DFT results

HISS run on Sc₂SnTe in R3m, no. 160 finished: volume = 26 Å³ per atom
r²SCAN+SOC run on YZrSnC in P6̄m2, no. 187 finished: volume = 20 Å³ per atom
HSE06+D3(BJ) run on Na₂PtI₆ in R3̄, no. 148, uniaxial strain ε = +3% along [112̄0] finished: volume = 33 Å³ per atom
optB88-vdW run on InSbSeTe2 in C2/m finished: volume = 31 Å³ per atom
PET-OMAD-S (machine-learned potential) run on Al7P3As4 in R3m finished: volume = 22 Å³ per atom
HSE12 run on L12 VRh₃, uniaxial strain ε = +0.75% along [111] finished: volume = 13 Å³ per atom; vs experimental value: unstrained VRh3 (Pm-3m): volume 13.55 Å³/atom (diffraction)
AM05 run on ZnCdCu₄O₆ in Pmm2, no. 25 finished: volume = 11 Å³ per atom
SCAN run on Sc₂AlN₃ in I4/mmm, no. 139 finished: volume = 11 Å³ per atom
GFN1-xTB (tight binding) run on ordered Sn₀.₂₅Si₀.₁₂₅Ge₀.₆₂₅ in Cm, no. 8, +2% biaxial strain parallel to (001) finished: volume = 26 Å³ per atom
r2SCAN meta-GGA run on BaSrMg4Ag6 in P6/mmm, +1.5% biaxial strain in the (10-10) plane finished: volume = 24 Å³ per atom
r2SCAN meta-GGA run on InPS₃Se in P1, no. 1, uniaxial strain ε = +1.5% along [001] finished: volume = 26 Å³ per atom
mBEEF run on W₂Mo in P4/mmm, no. 123 finished: volume = 15 Å³ per atom
r2SCAN meta-GGA run on zircon-type ZrSiO₄, +2% biaxial strain parallel to (110) finished: volume = 11 Å³ per atom; vs experimental value: unstrained ZrSiO4 (I41/amd): volume 10.97 Å³/atom (diffraction)
DFT (PBEsol) run on Cd3MgS2Se2 in R3m finished: volume = 26 Å³ per atom
r2SCAN meta-GGA run on HfZr₂ in P6/mmm, no. 191 finished: volume = 23 Å³ per atom
DFT-LDA run on YPt₂Al₃ in P6/mmm, no. 191 finished: volume = 17 Å³ per atom
r2SCAN meta-GGA run on Cd2Hg2ZnS5 in R3m, -0.75% biaxial strain in the (0001) plane finished: volume = 24 Å³ per atom
DFT-LDA run on molybdenum diphosphide (MoP₂) in Cmc2₁, no. 36, +2% biaxial strain parallel to (100) finished: volume = 15 Å³ per atom
HSE12s run on GeSi₄C in Cm, no. 8 finished: volume = 17 Å³ per atom
MACE-MPA-0+D3(BJ) (machine-learned potential) run on Ga₃PAs₂ in P3m1, no. 156 finished: volume = 22 Å³ per atom
HSE06 hybrid DFT run on Mn₄Al₄SiGe₃ in I4mm, no. 107 (remark: doubtful) finished: volume = 16 Å³ per atom
DFT (PBEsol) run on In2AlN3 in P-3m1 finished: volume = 11 Å³ per atom
r2SCAN meta-GGA run on Cd₄Al in Immm, no. 71 finished: volume = 21 Å³ per atom
r2SCAN meta-GGA run on GaAlN2 in C2/m finished: volume = 10 Å³ per atom
SG4 run on Cu₃Sn in I4/mmm, no. 139 finished: volume = 14 Å³ per atom; vs experimental value: Cu3Sn (Cmcm): volume 14.29 Å³/atom (293 K, diffraction)
DFT (PBEsol) run on AuGeAs in C2, no. 5 finished: volume = 21 Å³ per atom
r²SCAN-L run on Zn₄CuGaAs in P4/mmm, no. 123 finished: volume = 16 Å³ per atom
BEEF-vdW run on Al₃BP₃Sb in Pmm2, no. 25 finished: volume = 20 Å³ per atom
DFT (PBEsol) run on MgY₂Ag in Fm3̄m, no. 225 finished: volume = 25 Å³ per atom
DFT (PBEsol) run on CuZnHgBS4 in I-4 finished: volume = 17 Å³ per atom
r2SCAN meta-GGA run on cadmium silicon phosphide (CdSiP₂) in I4̄2d, no. 122, pressure: 1 GPa finished: volume = 21 Å³ per atom
r2SCAN meta-GGA run on Zr3Pd4Bi4 in I-42m finished: volume = 24 Å³ per atom